## wurtzite CdTe (#186)
DFT-PBEsol results
elastic stiffness c33: 72.28 GPa
elastic stiffness c44: 11.84 GPa
Poisson's ratio (Voigt–Reuss–Hill average): 0.349
speed of sound (longitudinal, polycrystalline): 3.214 km/s
transverse wave speed c_T in a polycrystalline solid: 1.548 km/s
elastic Debye temperature θ_D: 160.1 K
measured: CdTe (zincblende, F-43m): Poisson's ratio = 0.41, longitudinal speed of sound = 3.35 km/s, transverse speed of sound = 1.7 km/s (300 K), Debye temperature = 160 K (calorimetric, low-temperature limit)

## Ni₂Ge (#194), under 4.5 GPa
DFT-PBEsol results
average DOS within approximately ±0.2 eV of the Fermi level: 0.592 states/eV per atom

## K₆ZnSe₄ (#186), +0.75% (0001) biaxial strain
DFT-r2SCAN results
ε_⊥ (normal to the (0001) plane): -0.746 %

## ZrV3O8 (P-4m2)
DFT-PBE results
average DOS within approximately ±0.4 eV of the Fermi level: 0.525 states/eV per atom
spin polarisation near the Fermi level: 95.60 %

## Zn₂GeSiN₄ (#7)
PBE+D3(BJ) results
m_h* (harmonic average over directions): 0.727 mₑ

## NaLaSn₂O₆ (#225), under 10 GPa
r2SCAN0 results
computed band-gap energy: 5.54 eV

## GeBr4 (P21/c), at 2 GPa
MACE-MPA-0+D3(BJ) (machine-learned potential) results
atomic volume: 30.6 Å3/atom
measured: GeBr4 (P21/c) at ambient pressure: volume = 34.68 Å³/atom (93 K, diffraction)

## Ca₂HfSnO₆ (#12)
DFT (LDA) results
remark: doubtful
m_h* (harmonic average over directions): 1.645 mₑ

## Pb₃SnSTe₃ (#123), +0.5% (001) biaxial strain
SevenNet-l3i5 (machine-learned potential) results
atomic volume: 33.1 Å3/atom

## MnFe3 (C2/m), +4.5% uniaxial strain along [001], other dimensions held
DFT-PBE results
remark: doubtful
E_strain: 28.80 meV atom⁻¹

## Na₃CrP₂O₈ (#15)
PBE+U results
maximum local spin moment: 2.920 μ_B

## LuVAg (#42)
DFT-PBEsol results
average DOS within approximately ±0.4 eV of the Fermi level: 0.782 states/eV per atom
maximum local spin moment: 2.008 μ_B